Calculated properties

Ge5Si (Imm2), under biaxial strain of +1.5% in the (001) plane | PBEsol (remark: without LO-TO splitting) | highest-frequency Γ mode without LO–TO splitting: 376 cm⁻¹
luzonite Ga0.75Al0.25As, under biaxial strain of +2.4% in the (001) plane | PET-OMAD-S (machine-learned potential) | strain energy: 7.710 meV/atom | average in-plane stress (σ_xx + σ_yy)/2 (tensile > 0): 2.195 GPa
HfNbO4 (I41/a) | PBE | enthalpy of formation: -2.83 eV per atom
FePtPd2 (F-43m) | EAM (force field) (remark: without LO-TO splitting) | highest-frequency Γ mode without LO–TO splitting: 200 cm⁻¹
HgNaHBr2 (Pmmm), external pressure of 5 GPa | PBE | bulk modulus B_0: 51 GPa
zirconium indium aluminum nitride (Zr4InAlN2) (P-6m2), under biaxial strain of -1% in the (0001) plane | PBEsol | unit-cell parameter a: 3.213 angstrom | c-axis lattice parameter: 14.66 angstrom | density ρ: 6.773 g/cm^3 | nearest-neighbor distance averaged over all atoms: 2.441 angstrom | shortest center-to-vertex distance in the Al coordination polyhedron: 2.974 angstrom | longest Al–neighbour distance in the first coordination sphere: 3.213 angstrom
WSiAs (P4/nmm), with the lattice vectors of TaSiAs | BLYP | density of electronic states g(E) within roughly 0.2 eV on either side of the Fermi level: 0.564 states/eV per atom
cadmium zinc oxide (CdZn2O3) (P3m1) | SevenNet-l3i5 (machine-learned potential) | average volume per atom: 13.8 Å³ per atom
LiPC2O6 (R32), with the lattice vectors of LiFeC2O6 | PBE | computed energy gap: 2.75 eV
ruthenium lead tantalum oxide (RuPb2TaO6) (Fm-3m), under biaxial strain of -1% in the (111) plane | PET-OMat-S (machine-learned potential) | average volume per atom: 13.0 Å³ per atom
copper manganese bromide (Cu2MnBr6), two-dimensional structure | PBE | ionization potential: 6.03 eV
Ni-Ag-Cu compound NiAgCu2 (I-4m2), +2.4% uniaxial strain parallel to [110] | PBEsol | density of electronic states g(E) within roughly 0.2 eV on either side of the Fermi level: 0.460 states/eV per atom | average v_F: 5.794 10⁵ m/s | strain energy: 2.639 meV/atom | tension-positive uniaxial stress: 2.703 GPa
fluorite-type CoSi2, under biaxial strain of +1% in the (001) plane | PBEsol | density of electronic states g(E) within roughly 0.2 eV on either side of the Fermi level: 0.344 states/eV per atom | average v_F: 7.436 10⁵ m/s | strain energy: 1.789 meV/atom | average in-plane stress (σ_xx + σ_yy)/2 (tensile > 0): 2.331 GPa
L12 Ni3Mn (Pm-3m) | PBEsol | average volume per atom: 10.8 Å³ per atom [expt.: volume 11.60 Å³/atom (diffraction)]
Ga3Al2As5 (R3m) | PBEsol+D3 | computed E_g^dir: 0.917 eV [expt.: Al0.40Ga0.60As (alloy, F-43m): band gap 1.92 eV (film, 296 K, band-edge photoluminescence peak energy, composition by AES)]
SnSi2O6 (C2/c), -0.5% biaxial strain in the (100) plane | HSE06@PBE | computed energy gap: 5.17 eV